## mercurous fluoride (I4/mmm)
r2SCAN+rVV10 results
unit-cell parameter a: 3.592 Å
unit-cell parameter c: 11.017 Å
measured: a = 3.66, c = 10.9 Å (calomel type (D3_1))

## Rh2Si (Pnma)
r2SCAN0 results
unit-cell parameter a: 5.353 Å
b-axis length: 3.912 Å
unit-cell parameter c: 7.324 Å
measured: a = 5.41, b = 3.93, c = 7.38 Å (X-ray diffraction, on the paper's own axes)

## MgCr2O4 (Cmcm)
revPBE results
unit-cell parameter a: 2.881 Å
b-axis length: 9.615 Å
unit-cell parameter c: 9.822 Å
measured: a = 2.851, b = 9.489, c = 9.679 Å (powder, X-ray diffraction, on the paper's own axes)

## cubic Laves phase Pt2Ho
revPBE+D3 results
unit-cell parameter a: 7.557 Å
measured: a = 7.591 Å (diffraction)